Computed values

GGA-PBEsol run on Al2LaO6Y (P4/mmm), uniaxial strain ε = -1.6% along [001] finished: calculated min. direct gap = 3.220 eV
GGA-PBE run on ordered Si0.5Ge0.25Sn0.25 (Pmm2), under biaxial strain of -0.8% in the (001) plane finished: cell volume per atom = 24.5 Å3/atom
MACE-MPA-0 (machine-learned potential) run on Ba2O9SrTi3 (P4/mmm), uniaxial strain ε = +0.5% along [001] finished: strain energy per atom = 0.226 meV per atom, uniaxial stress σ (positive in tension) = 1.132 GPa
GGA-PBEsol run on zinc-blende GaSb (F-43m) (remark: without LO-TO splitting) finished: highest optical phonon frequency at Γ = 220 cm^-1; vs experiment: highest zone-centre phonon 226 cm⁻¹ (by Raman scattering, on a bulk sample)
GGA-PBEsol run on L12 MnPd3 finished: density of states N(E) averaged over approximately EF ± 0.2 eV = 1.092 states/eV per atom, ⟨vF⟩ = 3.006 10⁵ m/s, spin polarisation near the Fermi level = 4.80 %, maximum spin magnetic moment on a single atom = 3.743 μB; vs experiment: MnPd3 (tetragonal, I4/mmm): ordered moment 4.1 μB (for Mn, 77 K)
optB88-vdW run on SnPt2Se6 (P-3m1), +3% biaxial strain in the (0001) plane, other dimensions held finished: density of states N(E) averaged over approximately EF ± 0.2 eV = 0.120 states/eV per atom
r²SCAN run on monoclinic sodium hexafluorochromate(III) finished: maximum spin magnetic moment on a single atom = 2.870 μB
GGA-PBEsol run on ordered Mg0.5Cd0.25Zn0.25O (C2/m) finished: cell volume per atom = 10.4 Å3/atom